Calculated properties

Q: What does r2SCAN give for lanthanum oxyorthosilicate (La2SiO5) [C2/c, no. 15] (for T = 600 K)?
A: The lattice thermal conductivity is 1.1 W/(m K), the isotopically pure lattice thermal conductivity is 1.2 W/(m K), the lattice thermal conductivity in 100 nm grains is 1.1 W/(m K), the lattice thermal diffusivity is 0.49 mm²/s, the isochoric heat capacity is 2.33 MJ/(m³ K) and the heat capacity weighted anharmonic linewidth percent of frequency is 7.2.

Q: What does r2SCAN give for SrSiO3 [P-1] (at 300 K)?
A: The lattice thermal conductivity is 2.4 W/(m K), the isotopically pure lattice thermal conductivity is 2.4 W/(m K), the lattice thermal conductivity in 100 nm grains is 1.8 W/(m K), the lattice thermal diffusivity is 1.2 mm²/s, the isochoric heat capacity is 2.03 MJ/(m³ K) and the heat capacity weighted anharmonic linewidth percent of frequency is 2.2.

Task: estimate the r2SCAN result for ordered RuSb1.5P0.5 [Pm, no. 6] (for T = 300 K).
Answer: lattice thermal conductivity (a) 14 W/(m K), lattice thermal conductivity (b) 17 W/(m K) and lattice thermal conductivity (c) 14 W/(m K)

Q: What does r2SCAN+rVV10 give for Se2Te [C2, no. 5] (for T = 300 K)?
A: The lattice thermal conductivity (a) is 1.1 W/(m K), the lattice thermal conductivity (b) is 1.5 W/(m K) and the lattice thermal conductivity (c) is 3.7 W/(m K).

When Ge (phase not stated) is measured, the thermal conductivity is 60 W/(m K) (300 K, n-type, resistivity 1.89e-6 ohm m).
Task: estimate the r2SCAN result for 4H-germanium (for T = 300 K).
Answer: lattice thermal conductivity 44 W/(m K), isotopically pure lattice thermal conductivity 50 W/(m K), lattice thermal conductivity in 100 nm grains 16 W/(m K), lattice thermal diffusivity 26 mm²/s, isochoric heat capacity 1.68 MJ/(m³ K) and heat capacity weighted anharmonic linewidth percent of frequency 0.43

Q: What does r2SCAN+U give for Ni2O4Pd [Cmmm, no. 65] (for T = 300 K)?
A: The lattice thermal conductivity is 17 W/(m K), the isotopically pure lattice thermal conductivity is 18 W/(m K), the lattice thermal conductivity in 100 nm grains is 10 W/(m K), the lattice thermal diffusivity is 5.9 mm²/s, the isochoric heat capacity is 2.97 MJ/(m³ K) and the heat capacity weighted anharmonic linewidth percent of frequency is 1.8.

Q: What does r2SCAN give for Bi2Ni4Sb2Zr3 [I-42m, no. 121] (for T = 600 K)?
A: The lattice thermal conductivity (a) is 3.2 W/(m K), the lattice thermal conductivity (b) is 3.2 W/(m K) and the lattice thermal conductivity (c) is 2.9 W/(m K).

Task: estimate the r2SCAN result for Al2BiO8Sb [Cmmm, no. 65] (for T = 600 K).
Answer: lattice thermal conductivity 11 W/(m K), isotopically pure lattice thermal conductivity 11 W/(m K), lattice thermal conductivity in 100 nm grains 7.3 W/(m K), lattice thermal diffusivity 3.0 mm²/s, isochoric heat capacity 3.52 MJ/(m³ K) and heat capacity weighted anharmonic linewidth percent of frequency 2.6

Task: estimate the r2SCAN+rVV10 result for potassium cadmium trichloride (KCdCl3) [Pnma, no. 62] (for T = 300 K).
Answer: lattice thermal conductivity (a) 0.73 W/(m K), lattice thermal conductivity (b) 1.4 W/(m K) and lattice thermal conductivity (c) 0.61 W/(m K)

When LiNbO3 (R3c) is measured, the thermal conductivity is 4.18 W/(m K).
Task: estimate the r2SCAN result for ferroelectric lithium niobate [R3c, no. 161] (for T = 300 K).
Answer: lattice thermal conductivity 4.6 W/(m K), isotopically pure lattice thermal conductivity 4.6 W/(m K), lattice thermal conductivity in 100 nm grains 3.7 W/(m K), lattice thermal diffusivity 1.5 mm²/s, isochoric heat capacity 2.97 MJ/(m³ K) and heat capacity weighted anharmonic linewidth percent of frequency 3.0

Task: estimate the r2SCAN result for arsenopyrite-type AsRuS (for T = 300 K).
Answer: lattice thermal conductivity 32 W/(m K), isotopically pure lattice thermal conductivity 34 W/(m K), lattice thermal conductivity in 100 nm grains 15 W/(m K), lattice thermal diffusivity 15 mm²/s, isochoric heat capacity 2.22 MJ/(m³ K) and heat capacity weighted anharmonic linewidth percent of frequency 0.30

Q: What does r2SCAN give for olivine GeMn2S4 (for T = 300 K)?
A: The lattice thermal conductivity (a) is 1.6 W/(m K), the lattice thermal conductivity (b) is 2.4 W/(m K) and the lattice thermal conductivity (c) is 3.2 W/(m K).

Task: estimate the r2SCAN result for α-quartz silica [P3_221, no. 154] (for T = 600 K).
Answer: lattice thermal conductivity (a) 2.8 W/(m K), lattice thermal conductivity (b) 2.8 W/(m K) and lattice thermal conductivity (c) 4.2 W/(m K)

Q: What does r2SCAN give for Cl2Li5N [R-3m, no. 166] (for T = 300 K)?
A: The lattice thermal conductivity is 2.4 W/(m K), the isotopically pure lattice thermal conductivity is 2.4 W/(m K), the lattice thermal conductivity in 100 nm grains is 2.1 W/(m K), the lattice thermal diffusivity is 0.96 mm²/s, the isochoric heat capacity is 2.50 MJ/(m³ K) and the heat capacity weighted anharmonic linewidth percent of frequency is 7.7.

Task: estimate the r2SCAN result for AgF6MgRh [P-31c, no. 163] (for T = 600 K).
Answer: lattice thermal conductivity (a) 1.5 W/(m K), lattice thermal conductivity (b) 1.5 W/(m K) and lattice thermal conductivity (c) 0.64 W/(m K)

Task: estimate the r2SCAN+rVV10 result for ordered InAs0.75P0.25 [Pmm2, no. 25] (for T = 300 K).
Answer: lattice thermal conductivity 28 W/(m K), isotopically pure lattice thermal conductivity 28 W/(m K), lattice thermal conductivity in 100 nm grains 6.5 W/(m K), lattice thermal diffusivity 19 mm²/s, isochoric heat capacity 1.42 MJ/(m³ K) and heat capacity weighted anharmonic linewidth percent of frequency 0.89

Task: estimate the r2SCAN+rVV10 result for Ba3SSe2 [P-3m1, no. 164] (for T = 600 K).
Answer: lattice thermal conductivity (a) 2.5 W/(m K), lattice thermal conductivity (b) 2.5 W/(m K) and lattice thermal conductivity (c) 2.6 W/(m K)

Task: estimate the r2SCAN result for AsMgO6Sb [P-31c, no. 163] (for T = 300 K).
Answer: lattice thermal conductivity 12 W/(m K), isotopically pure lattice thermal conductivity 12 W/(m K), lattice thermal conductivity in 100 nm grains 7.5 W/(m K), lattice thermal diffusivity 4.4 mm²/s, isochoric heat capacity 2.68 MJ/(m³ K) and heat capacity weighted anharmonic linewidth percent of frequency 1.1

Task: estimate the r2SCAN+rVV10 result for AsGeSe [Pnna, no. 52] (for T = 600 K).
Answer: lattice thermal conductivity 1.7 W/(m K), isotopically pure lattice thermal conductivity 1.8 W/(m K), lattice thermal conductivity in 100 nm grains 1.3 W/(m K), lattice thermal diffusivity 1.1 mm²/s, isochoric heat capacity 1.58 MJ/(m³ K) and heat capacity weighted anharmonic linewidth percent of frequency 2.0

Q: What does r2SCAN give for scheelite-type europium(II) molybdate (for T = 300 K)?
A: The lattice thermal conductivity (a) is 3.4 W/(m K), the lattice thermal conductivity (b) is 3.4 W/(m K) and the lattice thermal conductivity (c) is 3.1 W/(m K).

Q: What does r2SCAN+U give for CoTiF6 [R-3] (at 600 K)?
A: The lattice thermal conductivity (a) is 2.1 W/(m K), the lattice thermal conductivity (b) is 2.1 W/(m K) and the lattice thermal conductivity (c) is 2.7 W/(m K).

When GeO2 (P42/mnm) is measured, the thermal conductivity is 52.9 W/(m K) (film, 1100 nm, along c, 300 K, time-domain thermoreflectance).
Q: What does r2SCAN give for germania (GeO2) [Pna2_1, no. 33] (for T = 300 K)?
A: The lattice thermal conductivity (a) is 5.9 W/(m K), the lattice thermal conductivity (b) is 7.5 W/(m K) and the lattice thermal conductivity (c) is 7.3 W/(m K).

Q: What does r2SCAN give for TmNbO4 [C2/c] (at 300 K)?
A: The lattice thermal conductivity is 5.2 W/(m K), the isotopically pure lattice thermal conductivity is 5.2 W/(m K), the lattice thermal conductivity in 100 nm grains is 3.8 W/(m K), the lattice thermal diffusivity is 2.0 mm²/s, the isochoric heat capacity is 2.65 MJ/(m³ K) and the heat capacity weighted anharmonic linewidth percent of frequency is 2.4.

Q: What does r2SCAN give for Al2InN3 [Cmc2_1, no. 36] (for T = 600 K)?
A: The lattice thermal conductivity (a) is 23 W/(m K), the lattice thermal conductivity (b) is 24 W/(m K) and the lattice thermal conductivity (c) is 25 W/(m K).